Compound & Space group & Theory & Result & lab value \\
\hline
orthorhombic GaO & Imm2 & r²SCAN & bulk modulus 76 GPa & - \\
KFeTi3O8 & Cm & r²SCAN+U & largest local moment 3.96 μB; magnetic polarization J 0.00 T; energy of the lowest non-ferromagnetic order relative to the ferromagnetic state -2 meV per magnetic atom & - \\
NaLiB2N2H10 & P-1 & r²SCAN & average volume per atom 9 Å³ per atom & volume 9.06 Å³/atom (296 K, diffraction) \\
hexagonal Li$_{3}$P & - & r²SCAN & average volume per atom 15 Å³ per atom & volume 14.63 Å³/atom (167 K, diffraction) \\
triclinic Li$_{2}$Cu$_{5}$Si$_{4}$O$_{14}$ & P-1 & r²SCAN+U+rVV10 & calculated density 4.18 g cm⁻³; ΔE vs. competing phases 21 meV per atom & - \\
MgBe2Se3 & Cmc21 & r²SCAN & calculated density 3.89 g cm⁻³; cohesive energy of the solid 3.90 eV/atom & - \\
rhombohedral GaNb$_{4}$Te$_{4}$Se$_{4}$(01-12) slab & R3m & r²SCAN+rVV10 & γ$_{surf}$ 0.5 J m-2 & - \\
tetragonal RbBaAg$_{2}$Te$_{4}$ & I4mm & r²SCAN+rVV10 & bulk modulus 33 GPa & - \\
MgAlO(PO4) & P21/c & derived from the RPA on the volume (on r²SCAN's orbitals) & density (RPA) 2.696 g cm⁻³ & MgAlO(PO4) (α, monoclinic): density 2.708 g/cm³ (298 K, calculated from X-ray cell) \\
tetragonal MnCo$_{5}$Ga$_{2}$ & I4/mmm & r²SCAN & largest local moment 3.26 μB; magnetic polarization J 1.31 T; magnitude of the spin polarization at the Fermi level 41 %; energy of the lowest non-ferromagnetic order relative to the ferromagnetic state 5 meV per magnetic atom & - \\
rhombohedral GdCuO$_{2}$ & R-3m & r²SCAN+U & bulk modulus 121 GPa & - \\
trigonal Sr$_{2}$(CN$_{2}$)F$_{2}$ & P-3m1 & r²SCAN & calculated E$_{g}$ 4.1 eV & - \\